First-principles data

DFT-r2SCAN gives HgAsP [P1] a V/N of 24.0 Å^3/atom. r²SCAN+rVV10 gives YAl3Cl12 [P3112] a V/N of 29.6 Å^3/atom. DFT-r2SCAN predicts that hexagonal Cr$_2$Cs$_3$H$_9$ [P6$_3$/mmc] has a V/N of 19.1 Å^3/atom. r²SCAN+rVV10 predicts that Cs2PuO5 [P4/mmm] has a V/N of 23.3 Å^3/atom. r²SCAN+rVV10 gives tetragonal AgGeTeSe [P4mm] a V/N of 24.2 Å^3/atom. r²SCAN+rVV10 predicts that rhombohedral AgAcSeS [R-3m] has a V/N of 27.0 Å^3/atom. r²SCAN+rVV10 gives tetragonal ZnCoSrP [P4/nmm] a V/N of 19.7 Å^3/atom. r²SCAN+rVV10 gives monoclinic Bi$_2$LaRb$_3$S$_6$ [C2/m] a V/N of 29.0 Å^3/atom. r²SCAN+rVV10 gives triclinic C$_8$H$_8$N$_2$O$_2$ [P-1] a V/N of 8.4 Å^3/atom. Experimentally, it has a volume of 9.19 Å³/atom (293 K, diffraction). r²SCAN+U+rVV10 gives triclinic Ni$_3$P$_4$O$_{14}$ [P-1] a V/N of 11.1 Å^3/atom. DFT-r2SCAN predicts that tetragonal ordered Zr$_{0.75}$Ti$_{0.25}$Rh [P4/mmm] has a V/N of 16.8 Å^3/atom. r²SCAN+rVV10 predicts that tetragonal Ca$_2$Ra$_2$P$_2$O [I4/mmm] has a V/N of 26.6 Å^3/atom.